Sc2In3Al2N7 (R3m), +1% [0001] uniaxial strain by DFT-r2SCAN => average electron effective mass 0.57 m_e
MgZn2O3 (Cmc21), +4.5% [010]/[100] shear strain by DFT (LDA) => average electron effective mass 0.25 m_e
SnGe3O8 (C2/m) by DFT (LDA) => average electron effective mass 0.23 m_e
NaBaTiBiO6 (F-43m) by PBE+U => average electron effective mass 0.35 m_e
KAgO (I4/mmm) by DFT-PBEsol => average electron effective mass 0.54 m_e
theta-Al2O3 (C2/m), +2% biaxial strain in the (001) plane by DFT-PBE => average electron effective mass 0.36 m_e
CaTiO3 (Pm-3m), keeping the PbTiO3 lattice by DFT-PBE => average electron effective mass 0.57 m_e
AlB3N4 (Pmm2), P = 2 GPa by GFN1-xTB (tight binding) => average electron effective mass 1.18 m_e
MnSiN2 (Pna21) by DFT-PBEsol => average electron effective mass 3.47 m_e
HfZrSnS6 (P3m1) by PBE+D3(BJ) => average electron effective mass 0.54 m_e
zircon-type CaCrO4, +1.5% biaxial strain parallel to (001) by revPBE => average electron effective mass 1.56 m_e
WTeMo2O12 (P4), -2.25% biaxial strain parallel to (100) by GLLB-SC (remark: doubtful) => average electron effective mass 0.37 m_e
B6N5P (R32) by rev-vdW-DF2 => average electron effective mass 0.73 m_e
GeBi2Sb2Te7 (P3m1), +1% biaxial strain parallel to (0001) by rev-vdW-DF2 (remark: doubtful: the gap is so narrow that the bands may be inverted) => average electron effective mass 0.11 m_e
Ga2AlBN4 (R3m) by DFT-PBEsol => average electron effective mass 0.41 m_e
cubic Ba2BiTaO6 (Fm-3m), +3% [111] uniaxial strain by DFT-r2SCAN => average electron effective mass 0.68 m_e
defect chalcopyrite CdGa2Se4 by DFT-PBE => average electron effective mass 0.14 m_e; vs measured: electron mass = 0.14 m_e (single crystal, 13 K, analysis of measured exciton spectra)
InI (Cmcm) by DFT-r2SCAN => average electron effective mass 0.25 m_e
MgF2 (Pbcn) by DFT-PBE => average electron effective mass 0.52 m_e
perovskite SrSnO3 (Pnma), +1% [010] uniaxial strain by DFT-PBE => average electron effective mass 0.40 m_e
Al4Se3S (P3m1) by r²SCAN+D4 => average electron effective mass 0.74 m_e
Hf5S6Se4 (Cm) by PBE+D3(BJ) (remark: doubtful) => average electron effective mass 0.52 m_e
Ge2Sc2Te5 (P-3m1), +2% uniaxial strain along [1-100] by DFT (LDA) => average electron effective mass 0.42 m_e
ZrTiO4 (P2/c), biaxially strained by +2% in the (010) plane, cell otherwise fixed by DFT-r2SCAN => average electron effective mass 0.82 m_e